1. Ba2O6TiZr (space group P4/mmm), input geometry: Pmm2, No. 25: rigid-ion Morse (force field) volume 13.8 Å³ per atom
2. GeNiPt3Si3 (space group Pm), +1.5% [001]/[010] shear strain: PBE density of states within about 0.2 eV of the Fermi level 0.282 states/eV per atom
3. Fe6CoPt (space group P4/mmm), -2.4% uniaxial strain along [110]: PBE net magnetic moment 2.28 μB per atom
4. AuSi4 (space group Ccce), pressurized to 10 GPa: PBE density of states at the Fermi level 0.384 states/eV per atom
5. Cd6As3Bi (space group R-3m): MACE-MPA-0 (machine-learned potential) elastic constant C44 4.78 GPa
6. Ge2NiSi2Ti (space group C2): PET-OMat-S (machine-learned potential) volume 14.7 Å³ per atom
7. As2Bi2Nb3Ta (space group Cm): PET-OMat-S (machine-learned potential) lowest optical phonon at the zone centre (negative if imaginary) 76.10 cm⁻¹
8. C3TaV2 (space group P-6m2): SevenNet-l3i5 (machine-learned potential) (remark: without LO-TO splitting) highest zone-center phonon frequency 698 cm⁻¹
9. 3R-MoSe2 (space group R3m), biaxially strained by -1% in the (0001) plane: PBE+D3(BJ) static dielectric constant 14.9 [observed: unstrained MoSe2 (2H, P63/mmc): static permittivity 17.8 (in the basal plane, infrared reflectivity)]
10. CsPt2Se3 (space group R-3m): LDA calculated band gap 0.96 eV
11. Al10CuMo (space group R-3): EAM (force field) shear modulus (Hill average) 26.25 GPa, Young's modulus (Hill average) 70.77 GPa, elastic constant C11 125.9 GPa, elastic constant C12 65.71 GPa, elastic constant C13 51.73 GPa, elastic constant C33 111.2 GPa
12. In2O7Si2 (space group C2/m), biaxially strained by +2.25% in the (100) plane: PBE volume 12.7 Å³ per atom [observed: unstrained In2O7Si2 (C2/m): volume 11.89 Å³/atom (300 K, diffraction)]
13. Ge2HfO8Si (space group Pmmm), pressurized to 7.5 GPa: r2SCAN lattice constant a 2.894 Å, lattice constant b 6.306 Å, lattice constant c 6.293 Å, density 6.939 g/cm³, mean distance to the nearest neighbour 1.852 Å, mean distance from the Ge site to its 6 nearest neighbours 1.894 Å
14. Cu2GaInO4 (space group P-3m1), under uniaxial strain of +2% in the [0001] direction: PBEsol volume 12.4 Å³ per atom
15. B1 ClCs, biaxially strained by +2% in the (001) plane: GLLB-SC calculated smallest direct gap 9.382 eV [observed: unstrained ClCs (Pm-3m): band gap 8.3 eV]
16. La2Bi (space group I4/mmm), +1.5% biaxial strain in the (001) plane: PBEsol volume 33.3 Å³ per atom
17. Bi2O8TiW (space group C2): PBE mean electron effective mass 0.86 electron masses
18. B2 AuZn (space group Pm-3m): r2SCAN volume 15.7 Å³ per atom [observed: volume 16.23 Å³/atom (diffraction)]
19. ordered Ti0.5Zr0.5O2 (space group P4/mmm): PBEsol formation energy -3.17 eV per atom [observed: Ti0.5Zr0.5O2 (alloy, Pbcn): formation enthalpy -3.497 eV/atom (298 K, oxide-melt solution calorimetry)]
20. AgCl2Cu (space group R3m): PET-OMAD-S (machine-learned potential) (remark: without LO-TO splitting) highest zone-center phonon frequency 270 cm⁻¹
21. corundum-type In2O3 (space group R-3c), under uniaxial strain of +1.5% in the [0001] direction: PBE (remark: doubtful) hole mass (harmonic mean over directions) 1.615 m_e
22. Br6K2Se (space group Fm-3m): PBE volume 34.2 Å³ per atom [observed: volume 30.91 Å³/atom (diffraction)]
23. CCrSiTi (space group R3m), under uniaxial strain of -3% in the [0001] direction: PBEsol volume 11.5 Å³ per atom
24. rock-salt NaBr (space group Fm-3m), +1.5% biaxial strain in the (111) plane: PBE static dielectric constant 7.3 [observed: unstrained NaBr (NaCl structure, Fm-3m): static permittivity 5.99]